We ran r²SCAN+D3(BJ) on Hf3SSe2Te3 (P3m1) (-4.5% biaxial strain in the (0001) plane) and found that its lattice parameter along the a axis is 3.657 angstrom, its cell parameter along the c axis is 19.82 angstrom, its mass density is 8.019 g cm⁻³, its average nearest-neighbour interatomic distance is 2.700 angstrom, its shortest Te–neighbor distance in the first coordination shell is 2.828 angstrom and its maximum first-shell bond length around tellurium is 2.860 angstrom. We ran DFT (r2SCAN) on HfTe (P-6m2) and found that its lattice parameter along the a axis is 3.750 angstrom, its cell parameter along the c axis is 3.850 angstrom, its mass density is 10.84 g cm⁻³, its average nearest-neighbour interatomic distance is 2.897 angstrom and its d_min(Hf–any atom) is 2.897 angstrom. We ran DFT (r2SCAN) on trigonal InGa2Al3As6 (P3m1) and found that its lattice parameter along the a axis is 4.049 angstrom, its cell parameter along the c axis is 20.05 angstrom, its mass density is 4.577 g cm⁻³ and its average nearest-neighbour interatomic distance is 2.473 angstrom. We ran DFT (r2SCAN) on MgYZn2In (I-4m2) and found that its lattice parameter along the a axis is 4.269 angstrom, its cell parameter along the c axis is 11.42 angstrom, its mass density is 5.729 g cm⁻³ and its average nearest-neighbour interatomic distance is 2.674 angstrom. We ran HSE06+D3 on monoclinic Al2S2ClBr (Cm) (+1.2% (010) biaxial strain) and found that its lattice parameter along the a axis is 14.30 angstrom, its b lattice parameter is 3.667 angstrom, its cell parameter along the c axis is 6.817 angstrom, its mass density is 2.372 g cm⁻³, its average nearest-neighbour interatomic distance is 2.206 angstrom and its shortest Br–neighbor distance in the first coordination shell is 2.242 angstrom. When trigonal K3LuNb2O8 (P-3m1) is calculated with DFT (r2SCAN), the lattice parameter along the a axis is 6.045 angstrom, the cell parameter along the c axis is 7.569 angstrom, the mass density is 4.201 g cm⁻³ and the average nearest-neighbour interatomic distance is 2.042 angstrom. When rhombohedral CaBi2SnO6 (R3) is calculated with DFT (r2SCAN), the lattice parameter along the a axis is 5.890 angstrom, the cell parameter along the c axis is 14.80 angstrom, the mass density is 7.536 g cm⁻³, the average nearest-neighbour interatomic distance is 2.141 angstrom, the shortest Bi–neighbor distance in the first coordination shell is 2.249 angstrom and the maximum first-shell bond length around bismuth is 2.602 angstrom. We ran hybrid DFT (HSE06) on tetragonal Cu3AgCl4 (I-42m) (+1.6% (001) biaxial strain) and found that its lattice parameter along the a axis is 5.702 angstrom, its cell parameter along the c axis is 10.81 angstrom, its mass density is 4.160 g cm⁻³, its average nearest-neighbour interatomic distance is 2.396 angstrom, its shortest Cu–neighbor distance in the first coordination shell is 2.361 angstrom and its maximum first-shell bond length around copper is 2.378 angstrom. When orthorhombic CdZnSSe (Pmm2) (+1.2% (001) biaxial strain) is calculated with DFT (r2SCAN), the lattice parameter along the a axis is 4.077 angstrom, the b lattice parameter is 4.128 angstrom, the cell parameter along the c axis is 5.741 angstrom, the mass density is 4.963 g cm⁻³, the average nearest-neighbour interatomic distance is 2.444 angstrom and the shortest Se–neighbor distance in the first coordination shell is 2.465 angstrom. We ran DFT (r2SCAN) on orthorhombic Sn2Ge4SiC (Fmm2) and found that its lattice parameter along the a axis is 7.868 angstrom, its b lattice parameter is 7.961 angstrom, its cell parameter along the c axis is 11.19 angstrom, its mass density is 5.383 g cm⁻³, its average nearest-neighbour interatomic distance is 2.259 angstrom and its shortest C–neighbor distance in the first coordination shell is 2.063 angstrom. We ran DFT (r2SCAN) on wurtzite GaP (P63mc) (+1% (11-20) biaxial strain) and found that its lattice parameter along the a axis is 3.867 angstrom, its cell parameter along the c axis is 6.400 angstrom, its mass density is 4.066 g cm⁻³, its average nearest-neighbour interatomic distance is 2.365 angstrom, its shortest P–neighbor distance in the first coordination shell is 2.365 angstrom and its maximum first-shell bond length around phosphorus is 2.387 angstrom. When GaP (P63mc) is measured, a = 3.842, c = 6.335 Å (nanostructure, synchrotron X-ray diffraction). When unstrained GaP (F-43m) is measured, the density is 4.13 g/cm³ (theoretical density). We ran DFT (r2SCAN) on monoclinic WMoGeSi3 (Cm) and found that its lattice parameter along the a axis is 8.532 angstrom, its b lattice parameter is 3.237 angstrom, its cell parameter along the c axis is 6.476 angstrom, its mass density is 8.760 g cm⁻³, its average nearest-neighbour interatomic distance is 2.596 angstrom and its angle between the a and c axes of the conventional cell is 112.2 degrees.